Calculated properties

Compound & Symmetry & Case & measured & Theory & Remark & Result \\
\hline
Ba$_2$MgBi$_2$ & Cmc2$_1$, #36 & (110) face, film 4.8 angstroms in thickness & - & DFT (LDA) & - & conduction band minimum below the vacuum level 1.82 eV \\
O3-NaTiS2 & R-3m & - & - & hybrid DFT (HSE06) & doubtful: it includes the strain energy of another functional's geometry & ΔE$_f$ -1.47 eV/atom \\
Mo$_8$Rh$_4$AlNi$_3$ & I4/mmm, #139 & - & - & hybrid DFT (HSE06) & - & average DOS within approximately ±0.4 eV of the Fermi level 0.627 states/eV per atom \\
Co2Pd6Ni & Fmmm & (001) surface, 11.4 Å film & - & DFT-PBEsol & - & magnetization M 0.79 Bohr magnetons per atom \\
wurtzite beryllium monoxide & P6$_3$mc, #186 & - & volume 6.90 Å³/atom (diffraction) & PBEsol+D3(BJ) & - & volume per atom 6.9 A^3/atom \\
Ti$_3$CuAl$_2$ & P2/m, #10 & (001) face, film 13.7 angstroms in thickness & - & vdW-DF3-opt2 & - & average DOS within approximately ±0.2 eV of the Fermi level 1.175 states/eV per atom \\
CsK5S6 & Amm2 & - & - & PBEsol+D3 & doubtful: it includes the strain energy of another functional's geometry & alloy formation enthalpy from the P$\bar{6}$2m parent compounds KS and CsS 6.545 meV per atom \\
YNb2Ru3 & P4/mmm & (110) surface, 4.4 Å film & - & r2SCAN+SOC & - & average DOS within approximately ±0.2 eV of the Fermi level 0.694 states/eV per atom \\
Cu3AsS4 & I-42m & Ni substituting for Cu (site 1 of 2), 1 in 15 & - & DFT (r2SCAN) & - & substitution energy E$_{sub}$ 0.28 eV \\
Cd$_2$Zn$_3$S$_2$Se$_3$ & Cm, #8 & - & - & DFT (r2SCAN) & - & cell length a 7.014 Å; lattice parameter b 4.050 Å; c-axis lattice parameter 16.88 Å \\
LaTa$_2$Fe$_3$ & P4/mmm, #123 & - & - & DFT (r2SCAN) & - & average DOS within approximately ±0.2 eV of the Fermi level 0.700 states/eV per atom \\
CaFeNiAs$_2$ & I$\bar{4}$m2, #119 & (100) face, film 4.0 angstroms in thickness & - & PBEsol+SOC & not the ground state & magnetization M 0.45 Bohr magnetons per atom \\
Cd2Sn2P3Sb & C2 & - & - & PET-MAD-S 1.6 (machine-learned potential) & - & ΔE$_f$ -0.13 eV/atom \\
Mg2Cd3S4Te & R3m & (11-20) surface, 6.3 Å film & - & r2SCAN+rVV10 & - & ionization energy 5.94 eV \\
HfZr$_2$Ti$_3$Sn$_3$ & Amm2, #38 & - & - & DFT (r2SCAN) & - & mass density 7.665 g/cm³; mean distance to the closest neighbouring atom 2.827 Å; cell length a 3.866 Å; lattice parameter b 12.91 Å; c-axis lattice parameter 7.475 Å; Zr–neighbour distance averaged over the 11 closest atoms 3.131 Å \\
Hf$_4$BiAsP$_2$ & P$\bar{6}$m2, #187 & Ti atom occupying a Hf lattice site (3-fold site), site fraction 1/16 & - & r2SCAN+SOC & - & average DOS within approximately ±0.4 eV of the Fermi level 0.270 states/eV per atom \\
SrLaTi$_2$O$_6$ & Pmn2$_1$, #31 & H atom occupying an O lattice site (site 3 of 4), site fraction 1/24 & - & hybrid DFT (HSE06) & - & average DOS within approximately ±0.4 eV of the Fermi level 0.256 states/eV per atom \\
YWO$_4$ & C2/c, #15 & neutral vacant W site, supercell size: 24 atoms & - & DFT (r2SCAN) & - & average outward displacement of the defect's nearest neighbors 0.286 Å; largest displacement magnitude among host-lattice atoms 0.384 Å \\
AuCuSeS$_3$ & P2$_1$/m, #11 & (001) face, film 22.9 angstroms in thickness & - & hybrid DFT (HSE06) & - & calculated energy band gap 1.25 eV \\
Co$_2$Ni$_3$Ru$_3$Ge$_2$Si$_6$ & P1, #1 & - & - & DFT (r2SCAN) & - & volume per atom 12.0 A^3/atom \\
monazite-type strontium selenate & - & Pb atom occupying a Sr lattice site, site fraction 1/4 & - & hybrid DFT (HSE06) & - & cell length a 6.939 Å; lattice parameter b 7.418 Å; c-axis lattice parameter 8.709 Å; mean dopant–neighbour distance over the 9 closest atoms 2.734 Å; relative change in volume per atom 1.151 % \\
Pd$_3$NiCu$_2$ & P4/mmm, #123 & (110) face, film 6.2 angstroms in thickness & - & DFT (r2SCAN) & - & magnetization M 0.27 Bohr magnetons per atom \\
La$_3$ZnO & Imma, #74 & neutral vacant Zn site, supercell size: 30 atoms & - & optPBE-vdW & - & average DOS within approximately ±0.4 eV of the Fermi level 0.886 states/eV per atom \\
BaCaZnAs$_2$ & Cmc2$_1$, #36 & (110) face, film 4.2 angstroms in thickness & - & hybrid DFT (HSE06) & - & ionization energy 3.60 eV \\
Rb3MnH5 & I4/mcm, tetragonal & - & - & DFT (r2SCAN) & not the ground state & calculated maximum bandgap in the neighbourhood of the Fermi energy 2.603 eV; calculated energy gap between occupied and unoccupied states 2.603 eV \\
calcium metagermanate wollastonite & - & Pt atom occupying a Ge lattice site (site 2 of 3), site fraction 1/6 & - & hybrid DFT (HSE06) & - & substitution energy E$_{sub}$ 6.49 eV \\
FePt4 & I4/m & (100) surface, 12.2 Å film & - & HSE12s & - & magnetization M 1.09 Bohr magnetons per atom \\
YScAgCu & P4mm, #99 & - & - & DFT-PBEsol & - & ΔE$_f$ -0.27 eV/atom \\
MgLa$_2$ & Cmcm, #63 & (001) face, film 8.6 angstroms in thickness & - & HSE12s & - & calculated energy band gap 0.00 eV \\
Li$_4$AlGa$_3$Se$_8$ & I$\bar{4}$m2, #119 & - & - & DFT-PBEsol & - & volume per atom 22.7 A^3/atom \\
Cu$_3$In & I4/mmm, #139 & Au atom occupying a Cu lattice site (site 2 of 2), site fraction 1/24 & - & PET-OMAD-S (machine-learned potential) & - & substitution energy E$_{sub}$ -0.19 eV \\
YPd$_6$Zn$_5$ & Cmmm, #65 & (010) face, film 6.2 angstroms in thickness & - & DFT (r2SCAN) & - & γ$_{surf}$ 1.46 J m-2 \\